{"compound": "V₇Cr", "space_group": "I4/mmm", "system": "+3% biaxial strain in the (001) plane", "method": "DFT (PBEsol)", "mean atomic volume [Å3/atom]": 13.0}
{"compound": "CsGeSeS₂", "space_group": "P1", "method": "DFT (PBEsol)", "Debye temperature from elastic constants [K]": 130.2}
{"compound": "WC-type NbN", "system": "-1% uniaxial strain along [11-20]", "method": "PET-OMat-S (machine-learned potential)", "lowest optical-branch frequency at the BZ center (negative for an imaginary mode) [cm^-1]": 520.2}
{"compound": "tetragonal YOF", "space_group": "P4/nmm", "method": "DFT (PBEsol)", "low-frequency dielectric constant": 14.7}
{"compound": "Zn5S3Se2", "space_group": "Cm", "method": "DFT (PBEsol)", "ΔEf [eV/atom]": -0.76}
{"compound": "AlIn3N4", "space_group": "P-43m", "method": "DFT (PBEsol)", "mean atomic volume [Å3/atom]": 14.1}
{"compound": "ScAl₅N₆", "space_group": "P3m1", "system": "-1.5% biaxial strain in the (0001) plane", "method": "DFT (PBEsol)", "remark": "without LO-TO splitting", "highest Γ-point phonon frequency [cm^-1]": 845}
{"compound": "Pb₂Sn₂Se₂STe", "space_group": "Cm", "system": "+3% biaxial strain in the (001) plane, other dimensions held", "method": "PET-OMat-S (machine-learned potential)", "strain energy per atom [meV atom⁻¹]": 11.68, "average of the two in-plane principal stresses (tension taken as positive) [GPa]": 1.748}
{"compound": "Nowotny–Juza LiZnP", "system": "-3% biaxial strain in the (111) plane", "method": "PBEsol+D3", "mean atomic volume [Å3/atom]": 14.2, "experimental value": "unstrained LiZnP (F-43m): volume 16.08 Å³/atom (diffraction)"}
{"compound": "Ru₂CoAl₄", "space_group": "R3̄m", "system": "-1% uniaxial strain along [11-20]", "method": "BLYP", "DOS within ~0.2 eV of EF [states/eV per atom]": 0.499}
{"compound": "Al₃AsSb₂", "space_group": "P3m1", "method": "DFT (PBEsol)", "remark": "without LO-TO splitting", "highest Γ-point phonon frequency [cm^-1]": 353}
{"compound": "CdZn3SSe3", "space_group": "P3m1", "method": "DFT (r2SCAN)", "calculated density [g/cm3]": 5.135, "mean nearest-neighbour (NN) spacing [Å]": 2.436, "cell parameter a [Å]": 4.020, "unit-cell parameter c [Å]": 13.35, "⟨dNN⟩ (Cd site, 4-fold coordination) [Å]": 2.600}
{"compound": "IrRhIn₂", "space_group": "P4/mmm", "method": "SevenNet-0 (machine-learned potential)", "mean atomic volume [Å3/atom]": 17.2}
{"compound": "CaMg₂Sb₂", "space_group": "P3̄m1", "method": "DFT (r2SCAN)", "cell parameter a [Å]": 4.662, "unit-cell parameter c [Å]": 7.578, "calculated density [g/cm3]": 3.868, "mean nearest-neighbour (NN) spacing [Å]": 2.933, "average bond length from Ca to its 6 closest atoms [Å]": 3.276, "experimental value": "a = 4.66, c = 7.58 Å (Al2CaSi2 type, X-ray diffraction), density 3.95 g/cm³ (Al2CaSi2 type, direct density measurement)"}
{"compound": "Ag₂ZnO₂", "space_group": "Ibam", "method": "evGW0@r2SCAN", "theoretical E_gap [eV]": 1.92}
{"compound": "Na₃VO₄", "space_group": "P4̄3m", "method": "DFT (PBEsol)", "remark": "without LO-TO splitting", "highest Γ-point phonon frequency [cm^-1]": 815}
{"compound": "ZrGe", "space_group": "Cmcm", "system": "-3% biaxial strain in the (001) plane", "method": "DFT-LDA", "theoretical E_gap [eV]": 0.00, "experimental value": "unstrained ZrGe (Pnma): band gap 0 eV (metallic, no gap)"}
{"compound": "Nb₄AsP₃", "space_group": "Pmm2", "system": "-1.5% biaxial strain in the (001) plane", "method": "DFT (r2SCAN)", "DOS within ~0.2 eV of EF [states/eV per atom]": 0.141, "strain energy per atom [meV atom⁻¹]": 8.693, "average of the two in-plane principal stresses (tension taken as positive) [GPa]": -5.646}
{"compound": "PdPt5Ag2", "space_group": "Immm", "system": "-1.6% uniaxial strain along [001]", "method": "PET-OMat-S (machine-learned potential)", "remark": "without LO-TO splitting", "highest Γ-point phonon frequency [cm^-1]": 211}
{"compound": "Ba₂Cd₂Au₄ZnHg", "space_group": "C222", "method": "hybrid DFT (HSE06)", "remark": "doubtful", "DOS within ~0.2 eV of EF [states/eV per atom]": 0.432}
{"compound": "NiCu₃", "space_group": "Pmmm", "method": "DFT (PBEsol)", "DOS within ~0.2 eV of EF [states/eV per atom]": 0.536, "avg. Fermi velocity vF [10⁵ m/s]": 4.569, "direction-averaged ωp [eV]": 5.992, "ρ0λ averaged over transport directions [10⁻¹⁶ Ω m²]": 8.214, "total energy with respect to the I4/mmm structure [meV atom⁻¹]": -1.02}
{"compound": "BaSr5Ni2O8", "space_group": "C2", "method": "DFT (PBEsol)", "mean atomic volume [Å3/atom]": 15.6}
{"compound": "RbTlSe", "space_group": "R3m", "method": "r2SCAN+D3(BJ)-ATM", "mean atomic volume [Å3/atom]": 36.6}
{"compound": "TaNb₄", "space_group": "P1̄", "method": "DFT (r2SCAN)", "theoretical E_gap [eV]": 0.00}
{"compound": "HfTe", "space_group": "I4₁md", "method": "SCAN", "mean atomic volume [Å3/atom]": 22.9}
{"compound": "La6MoO12", "space_group": "R-3", "method": "MS-B86bl", "ΔEf [eV/atom]": -3.12}
{"compound": "TeO2", "space_group": "Aea2", "method": "r2SCAN+D3(BJ)", "lowest optical-branch frequency at the BZ center (negative for an imaginary mode) [cm^-1]": -40.80}
{"compound": "wurtzite GaAs", "system": "+3% biaxial strain in the (11-20) plane, other dimensions held", "method": "hybrid DFT (HSE06)", "lowest optical-branch frequency at the BZ center (negative for an imaginary mode) [cm^-1]": 65.11}
{"compound": "wurtzite AlN", "system": "+4.5% shear strain between [1-100] and [11-20]", "method": "DFT (r2SCAN)", "strain energy per atom [meV atom⁻¹]": 8.931, "τ_shear [GPa]": 6.121}
{"compound": "Hf₂W₂N₃", "space_group": "Imm2", "method": "AM05", "DOS within ~0.2 eV of EF [states/eV per atom]": 0.474}
{"compound": "In₂Al₂N₃As", "space_group": "Pmm2", "method": "mTASK", "DOS within ~0.2 eV of EF [states/eV per atom]": 0.082}
{"compound": "BaMg₂ZnGa", "space_group": "I4mm", "method": "r2SCAN+D3(BJ)-ATM", "mean atomic volume [Å3/atom]": 25.4}